DFT results

According to GGA-PBEsol, Mg2Pd5Ga3 (R-3m) has a volume of 14.7 Å³ per atom.
According to r²SCAN, KBe2(CO3)2F (R3) has a volume of 11.3 Å³ per atom.
At the r²SCAN level, intermetallic HfZr₃ (Pm3̄m) shows a volume of 23.1 Å³ per atom.
At the r²SCAN level, RuSi₂ (ruthenium silicide) (Cmce) shows a volume of 13.9 Å³ per atom.
At the r²SCAN+rVV10 level, Sr₂Ca₃Ga₅Si₅ (strontium calcium gallium silicide) (P6̄m2) shows a volume of 22.2 Å³ per atom.
At the HSE06+D3 level, Sr₃Pb₅TeBr₁₄ (P2₁/m) shows a volume of 29.6 Å³ per atom.
According to r²SCAN, tausonite (SrTiO₃) has a volume of 11.9 Å³ per atom. As measured, it has a volume of 11.85 Å³/atom (diffraction).
At the r²SCAN level, LiMnSe2 (P4/mmm) shows a volume of 18.4 Å³ per atom.
According to GGA-PBE, intermetallic Re₂Co (P6₃/mmc) has a volume of 13.6 Å³ per atom.
At the r²SCAN+rVV10 level, LiLaCdSb₂ (lithium lanthanum cadmium antimonide) (Cmc2₁) shows a volume of 27.3 Å³ per atom.
According to r²SCAN, KH₃Se₂ (Cm) has a volume of 23.4 Å³ per atom.
At the r²SCAN level, NdZnSbO (P4/nmm) shows a volume of 20.8 Å³ per atom.